Computed values

When Pd₂Pb [P6₃/mmc, No. 194] (biaxial ε∥ = +1%, (0001) plane) is calculated with EAM (force field), the atomic volume is 20 Å³/atom.
We ran DFT (PBEsol) on alpha-Hg and found that its atomic volume is 25 Å³/atom. In the lab, it shows a volume of 23.35 Å³/atom (diffraction).
We ran SevenNet-0 (machine-learned potential) on ScFeC2 [Amm2] and found that its atomic volume is 11 Å³/atom.
When CoPd₂CuSn₄ [P3m1, No. 156] is calculated with DFT (PBEsol), the atomic volume is 19 Å³/atom.
When Nb₂Rh₂In [I4/mmm, No. 139] is calculated with MACE-MPA-0 (machine-learned potential), the atomic volume is 17 Å³/atom.
When CaMgTi₄O₁₀ [Amm2, No. 38] (+0.5% axial strain in the [001] direction) is calculated with HSE06 hybrid DFT, the atomic volume is 14 Å³/atom.
When NiBiNO [P4/nmm, No. 129] (under an applied pressure of 3 GPa) is calculated with DFT (PBEsol), the atomic volume is 13 Å³/atom.
When Cr₂Ru [Fd-3m, No. 227] (under an applied pressure of 1.5 GPa) is calculated with CHGNet 0.3.0 (machine-learned potential), the atomic volume is 12 Å³/atom.
We ran HSE06 hybrid DFT on Ti₅Ga₃ [Cmmm, No. 65] and found that its atomic volume is 16 Å³/atom. In experiments on Ti5Ga3 (P63/mcm), the volume is 16.55 Å³/atom (diffraction).
When Zr₂CrAg [P4/mmm, No. 123] (biaxial ε∥ = -1%, (001) plane) is calculated with r2SCAN meta-GGA, the atomic volume is 18 Å³/atom.
When HfTiC [P4/nmm, No. 129] is calculated with PET-MAD-S 1.6 (machine-learned potential), the atomic volume is 13 Å³/atom.
We ran rVV10 on Cu [Im-3m] (at 2 GPa) and found that its atomic volume is 12 Å³/atom. Experiment gives Cu (Fm-3m) at ambient pressure a volume of 11.49 Å³/atom (180 K, diffraction).
When KPbF₃ [Pm-3m, No. 221] is calculated with TPSS, the atomic volume is 22 Å³/atom.
When Y₅O₇ [C2/m, No. 12] (+1.5% axial strain in the [010] direction) is calculated with PET-OMat-S (machine-learned potential), the atomic volume is 14 Å³/atom.
We ran r2SCAN meta-GGA on Hf2Ni2AlAs [I-42d] (+2% uniaxial strain along [001]) and found that its atomic volume is 17 Å³/atom.
When Cs₂CuNiCl₆ [P-3m1, No. 164] is calculated with PET-OMat-S (machine-learned potential), the atomic volume is 28 Å³/atom.
We ran SevenNet-0 (machine-learned potential) on CsNiF₃ [Pm-3m, No. 221] and found that its atomic volume is 15 Å³/atom. When CsNiF3 (P63/mmc) is measured, the volume is 17.60 Å³/atom (diffraction).
We ran DFT (PBEsol) on Ti₄GaC₂O [P-6m2, No. 187] and found that its atomic volume is 12 Å³/atom.
We ran r2SCAN+D4 on C₅H₃ClN₂O₂ [P1, No. 1] (under an applied pressure of 8 GPa) and found that its atomic volume is 9 Å³/atom. Experimentally, C5H3ClN2O2 (P1) at ambient pressure has a volume of 11.50 Å³/atom (100 K, diffraction).
When LiZn₂AlSe₄ [I-4, No. 82] is calculated with r2SCAN meta-GGA, the atomic volume is 23 Å³/atom.
We ran r2SCAN+D3(BJ) on HfClI₃ [P6₃mc, No. 186] and found that its atomic volume is 45 Å³/atom.
We ran BLYP on Ca₃PBrCl₂ [P4/mmm, No. 123] and found that its atomic volume is 29 Å³/atom.
We ran r2SCAN meta-GGA on MgTaRuPt [F-43m, No. 216] and found that its atomic volume is 16 Å³/atom.
When W₃GaC₂ [P6₃/mmc, No. 194] is calculated with DFT (PBEsol), the atomic volume is 12 Å³/atom.